First-principles data

Compound	Symmetry	System	observed	Theory	Remark	Result
Ti2Ni	I4/mmm	-	Ti2Ni (Fd-3m): formation enthalpy = -75.8 kJ/mol, or -0.262 eV per atom (give or take 0.018, by solution calorimetry)	DFT (LDA)	doubtful: it includes the strain energy of another functional's geometry	formation enthalpy -0.31 eV atom⁻¹
RuFeTa6	C2/m, monoclinic	superlattice period 2 + 2	-	DFT (PBEsol)	-	formation enthalpy -0.12 eV atom⁻¹
SnTiO4	P2/c, monoclinic	superlattice period 1 + 1	-	r2SCANh	-	E_onset (α = 10 μm⁻¹) 4.497 eV; spectral reflectance at 589 nm 14.68 %; index of refraction at 589 nm 2.242; extinction coefficient k at 589 nm 0.000; index of refraction at 193 nm 2.175; extinction coefficient k at 193 nm 1.038
GeSb2Se4	-	2D sheet, double layer, interlayer rotation 180°, Se at the Ge top site	-	hybrid DFT (HSE06)	doubtful: the k-mesh, or the interpolation on it, may be too coarse	work function φ 5.83 eV
Sc6Ru4FeCo	P4/mmm	1 + 1 superlattice	-	DFT (r2SCAN)	-	magnetization M 0.19 Bohr magnetons per atom
AlZnAuCuSc4	R-3m, rhombohedral	superlattice period 2 + 2	-	DFT (PBEsol)	-	cell volume per atom 18.2 Å³ per atom
Hf2Sn	I4/mmm	-	-	DFT (PBEsol)	-	D(E) averaged from about 0.4 eV below to about 0.4 eV above E_F 0.635 states/eV per atom
Sc2AsBi	R-3m, rhombohedral	-	-	DFT (PBEsol)	-	cell volume per atom 22.8 Å³ per atom
TiS2	I-42d, tetragonal	-	TiS2 (C6, P-3m1): optical gap = 0.7 eV (298 K, Ti1+xS2, x near 0)	GLLB-SC	-	calculated band gap 2.69 eV
Rb2CuAuC4	P4/mmm	3 + 3 superlattice	-	DFT (PBEsol)	-	formation enthalpy 0.31 eV atom⁻¹
NbWSe4	P-6m2, hexagonal	-	-	rev-vdW-DF2	-	formation enthalpy -0.70 eV atom⁻¹
Ni2W	Cmcm, orthorhombic	-	-	DFT (r2SCAN)	-	mass per unit volume 13.72 g/cm^3; average nearest-neighbor distance 2.523 Å; lattice constant a 2.600 Å; unit cell dimension b 13.45 Å; lattice parameter c 4.172 Å; avg. distance from Ni to its 12 NNs 2.581 Å
ZrSnSSe3	Cm	-	-	DFT (r2SCAN)	-	D(E) averaged from about 0.4 eV below to about 0.4 eV above E_F 0.189 states/eV per atom
TaCd2N3	Cmc21, orthorhombic	-	-	PET-OMAD-S (machine-learned potential)	-	Hill shear modulus 38.16 GPa; VRH-averaged elastic modulus E 104.2 GPa; Γ-point frequency of the computational cell's topmost phonon branch 849.6 cm-1; Poisson's ratio (Hill) 0.365; v_L (polycrystal) 4.682 km/s; polycrystalline transverse sound velocity 2.159 km/s
CoScBC	Pmm2, orthorhombic	superlattice period 3 + 3	-	WC	-	D(E) averaged from about 0.4 eV below to about 0.4 eV above E_F 0.582 states/eV per atom
RhNiW	C2/m, monoclinic	superlattice period 2 + 2	-	DFT (r2SCAN)	-	avg. distance from Rh to its 12 NNs 2.687 Å; avg. distance from Ni to its 12 NNs 2.641 Å
Ni2C	P63/mmc, hexagonal	-	-	DFT (PBEsol)	-	cell volume per atom 8.9 Å³ per atom
AlGa2Ni2	P-3m1, trigonal	-	-	r2SCAN+rVV10	-	cell volume per atom 13.4 Å³ per atom
Pt2MgSi2	Cmcm, orthorhombic	-	-	M06-SX	-	calculated band gap 0.00 eV
B2AsP	P-4m2	4 + 4 superlattice	-	GFN1-xTB (tight binding)	-	effective mass of electrons 0.36 m_0
BaMgBiH	P4/nmm	-	-	PET-OMat-S (machine-learned potential)	-	C44 26.34 GPa; Poisson's ratio (Hill) 0.226; v_L (polycrystal) 2.933 km/s; polycrystalline transverse sound velocity 1.745 km/s; Debye temperature Θ_D from the average sound velocity 191.7 K
PbAt2	-	sheet, two layers, parallel, At over a deeper At	-	hybrid DFT (HSE06)	-	IP 6.25 eV
Pd2V5Nb5	Pmmm, orthorhombic	superlattice period 1 + 1	-	DFT (r2SCAN)	-	formation enthalpy -0.02 eV atom⁻¹
Zn2Au2YMg	P-3m1, trigonal	-	-	SevenNet-l3i5 (machine-learned potential)	-	cell volume per atom 19.7 Å³ per atom